Crystal & Symmetry & Case & Theory & Remark & Result & measured \\
\hline
(201̄)-oriented ordered CuGaTe₁.₅Se₀.₅ surface & No. 5 & - & r²SCAN+rVV10 & - & surface energy 0.57 J/m² & - \\
AgCsCl₄ & No. 15 & - & DFT-HSE06 & - & calculated Eg 2.13 eV & - \\
NiAs-type NiTe & P63/mmc & - & r²SCAN+rVV10 & - & B0 112 GPa & bulk modulus 103 GPa \\
SnIr₃La₆ & No. 140 & - & DFT-r2SCAN & - & ρ_calc 9.02 g/cc; E_hull (compound itself excluded from the hull) 39 meV atom⁻¹; cohesion energy 5.58 eV per atom; Fermi-level density of states 0.90 per eV per atom & - \\
ordered K₀.₆₂₅Na₀.₃₇₅Ta₀.₆₂₅Nb₀.₃₇₅O₃ & No. 1 & - & at 0 K, r²SCAN & - & maximum clamped Pockels coefficient r^S 68.62 pm/V; maximum clamped n³r/ε (ε along the applied field) 9.28 pm/V; clamped Pockels figure of merit n³r maximised over direction 720.7 pm/V & - \\
(110)-oriented IrBiTe surface & No. 198 & - & DFT-r2SCAN & - & surface energy 1.15 J/m² & - \\
AlSiCN & Pmn21 & - & r²SCAN+rVV10 & - & calculated Eg (direct) 4.20 eV & - \\
BeLi₂I₄ & No. 62 & - & r²SCAN+rVV10 & - & shear modulus 11 GPa; tensile modulus 29 GPa & - \\
PtMnSb₆ & No. 12 & - & DFT-r2SCAN & - & formation energy from the elements -0.21 eV per atom & - \\
Ca3SbBO3 & P63/mmc & (10-12) surface & r²SCAN+rVV10 & - & surface energy 1.10 J/m² & - \\
Al₄Ru₂Th₃ & No. 189 & - & DFT-r2SCAN & - & cell volume per atom 21.1 Å³ per atom & - \\
ReCaN₃ & No. 15 & - & DFT-r2SCAN & - & formation energy from the elements -0.70 eV per atom & - \\
(110)-oriented ZnBa₄O surface & No. 71 & - & DFT-r2SCAN & perhaps lowered by a distortion & surface energy 0.39 J/m² & - \\
HfSnTe4 & Cmc21 & (021) surface & r²SCAN+rVV10 & - & surface energy 0.26 J/m² & - \\
Sm2Ga2Te & R-3m & (01-18) surface & r²SCAN+rVV10 & - & workfunction 3.92 eV & - \\
WPt5P & P4/mmm & - & time-dependent r²SCAN & - & position of the main maximum of −Im(1/ε) in TD-DFT 29.2 eV & - \\
(0001)-oriented VHfB₄ surface & No. 191 & - & DFT-r2SCAN & - & surface energy 3.62 J/m² & - \\
Sc₂CO & No. 166 & - & DFT-r2SCAN & - & ρ_calc 4.09 g/cc; E_hull (compound itself excluded from the hull) 20 meV atom⁻¹; cohesion energy 6.75 eV per atom; Fermi-level density of states 0.02 per eV per atom & - \\
ScBiO₄ & No. 13 & - & DFT-HSE06 & - & calculated Eg (direct) 2.59 eV & - \\
CrCaO₃ & No. 62 & - & r²SCAN+U, quasi-harmonic to first order & - & average linear thermal expansion coefficient at 300 K (r2SCAN+U) 8.8 ppm/°C; mean αL (r²SCAN+U, 300–1000 K) 10.5 ppm/°C; thermodynamic Grüneisen parameter at 300 K from r2SCAN with a Hubbard U correction 1.636; αK_T at 300 K from r²SCAN+U 4.95 MPa/K & - \\
GaSr₃P₃ & No. 64 & - & r²SCAN+rVV10 & - & B0 53 GPa & - \\
Ag2CuGeO4 & C2/m & temperature: 300 & Boltzmann equation in r²SCAN+U & without scattering by spins & r2SCAN+U direction-averaged lattice thermal conductivity κL at 300 K 14.71 W/m·K; minimum over directions of the lattice thermal conductivity κl at 300 K from Boltzmann transport using r2SCAN with a Hubbard U correction 7.13 W/m·K; ratio of maximum to minimum directional lattice thermal conductivity at 300 K from the Boltzmann transport equation with r2SCAN+U 2.81 & - \\
Bi₂GeTe₄ & No. 166 & temperature: 300 & HSE06+D3 & - & lattice thermal conductivity along the c axis at 300 K (BTE, HSE06) 0.88 W/m·K & thermal conductivity 0.45 W/(m K) (295 K, less the electrons' part, lattice part quoted from Chen et al.) \\
Bi₂OTe₂ & No. 129 & - & HSE06+D3 & - & cell volume per atom 26.6 Å³ per atom & - \\